DFT results

Within HSEsol, Cd2SeS (P-4m2) (+1.5% biaxial strain in the (001) plane, other dimensions held) is found to have a calculated band gap Eg of 1.49 eV.

Within vdW-DF-cx, AlInP2 (#160) (+2% (0001) biaxial strain) is found to have a me* of 0.11 m_e.

In4PAs3 (#42) was studied in LDA, where its calculated band gap Eg equals 0.00 eV.

Zr2La2O7 (#227) was studied in RPBE, where its calculated band gap Eg equals 4.10 eV.

Within HSE06@PBE, chalcopyrite MgSiN2 (I-42d) (at 7.5 GPa) is found to have a calculated band gap Eg of 4.82 eV. As measured, MgSiN2 (wurtzite-type superstructure, orthorhombic, Pna21) at ambient pressure has a band gap of 5.6 eV (powder, X-ray absorption and emission spectroscopy).

Within revPBE+D3(BJ), sphalerite (ZnS) (-1% [111] uniaxial strain) is found to have an E_strained − E_unstrained of 0.786 meV per atom and a σ (uniaxial, tension positive) of -1.331 GPa.

Co2CaGe2 (#139) (using the YCo2Ge2 cell parameters) was studied in PBEsol, where its mean NN distance equals 2.444 Å and its ⟨d⟩ from the Ca site to its 16 NNs equals 3.112 Å.

Within PBEsol, MnFeNi2 (Pmmm) (-1% biaxial strain in the (100) plane) is found to have a net magnetization of 1.85 μB per atom.

InSc4N5 (#87) (-1% (001) biaxial strain) was studied in PET-OMat-S+D3(BJ) (machine-learned potential), where its E_strained − E_unstrained equals 3.093 meV per atom and its ⟨σ∥⟩ (tension positive) equals -4.432 GPa.

Within WC, Cu2CsBr3 (#63) is found to have a lowest optical-branch frequency at the BZ center (negative for an imaginary mode) of 18.22 cm^-1.

Within MACE-MPA-0 (machine-learned potential), AlGa3B2N6 (#8) is found to have a lowest optical-branch frequency at the BZ center (negative for an imaginary mode) of -176.6 cm^-1.

Within r2SCAN, CuBa2Se3 (#174) (pressure: 3 GPa) is found to have a volume strain εV of -9.194 %.

Within LDA, Sb (#123) is found to have a density of states within about 0.4 eV of the Fermi energy of 0.519 states/eV per atom.

Within PBE, InCu3Sr2O7 (#47) (+2% [001] uniaxial strain) is found to have a maximum first-shell In–neighbour separation r_max of 2.358 Å and a mean ε_trans of -0.392 %.

TaRu (P4/mmm) (started as P4/mmm) was studied in rev-vdW-DF2 (remark: doubtful: it includes the strain energy of another functional's geometry), where its ΔEf equals -0.32 eV/atom.

Rh3Si2 (#164) (+1% (0001) biaxial strain) was studied in r2SCAN, where its calculated band gap Eg equals 0.00 eV.

Within GW (G0W0@PBE), zinc-blende GaAs (F-43m) is found to have a calculated band gap Eg of 0.84 eV. Experimentally, GaAs (F-43m) has a band gap of 1.42 eV (sphalerite, 298 K).

Within PET-OMAD-S (machine-learned potential), BiPbAu2Ca4 (#166) is found to have a bulk elastic modulus of 41 GPa.

Within PET-OMat-S (machine-learned potential), GeSi2O6 (C222) (-0.5% uniaxial strain along [001]) is found to have a volume of 14.9 Å^3/atom.

SnCdLi2S4 (#121) was studied in PET-OMat-S+D3(BJ) (machine-learned potential) (remark: without LO-TO splitting), where its highest-frequency Γ mode without LO–TO splitting equals 402 cm^-1.

FePd3 (#221) (using the Ni3Fe cell parameters) was studied in MACE-MPA-0 (machine-learned potential), where its polycrystalline shear modulus in the Voigt-Reuss-Hill approximation equals 190.8 GPa, its E_VRH equals 518.2 GPa, its C11 equals 776.2 GPa, its C12 equals 525.2 GPa, its C44 equals 252.6 GPa and its Poisson's ratio from the Hill-averaged bulk and shear moduli equals 0.358.

Within PBE, Ta2O5 (#59) is found to have a mh* (harmonic average over directions) of 2.294 m_e.

IrCoRu (#107) was studied in PBEsol (remark: doubtful), where its net magnetization equals 0.29 μB per atom.

Within AM05, a 2D form of GaSe is found to have an ionization potential (IP) of 5.76 eV.

CuCsBr3 (#20) (-1% (010) biaxial strain) was studied in r2SCAN, where its lattice parameter along the a axis equals 7.621 Å, its b-axis length equals 12.89 Å, its cell length c equals 12.59 Å, its crystallographic density Dx equals 4.685 g/cm³, its mean NN distance equals 2.664 Å and its d_min(Cu–first shell) equals 2.372 Å. Experiment gives CuCsBr3 (C2221) a = 7.666, b = 12.776, c = 12.653 Å (diffraction, on the paper's own axes).

AlGaScN3 (#44) was studied in SevenNet-l3i5 (machine-learned potential), where its volume equals 10.0 Å^3/atom.

HfWS4 (#164) was studied in SCAN, where its calculated band gap Eg equals 0.00 eV.

Within PET-MAD-S 1.6 (machine-learned potential), Sn2InAu (#164) is found to have a volume of 26.4 Å^3/atom.

Within PET-OMat-S (machine-learned potential), Ga3Y (#221) is found to have a volume of 19.8 Å^3/atom.

Al3In2AsSb4 (#44) was studied in PBE+D3, where its me* equals 0.04 m_e.

Within SevenNet-0 (machine-learned potential), Ru2CeSi2 (#139) (-1% (001) biaxial strain) is found to have a lowest optical-branch frequency at the BZ center (negative for an imaginary mode) of 82.52 cm^-1.

Within HSE06, ZnPbS2 (#187) (using the SnZnS2 cell parameters) is found to have a calculated Eg^dir of 1.788 eV.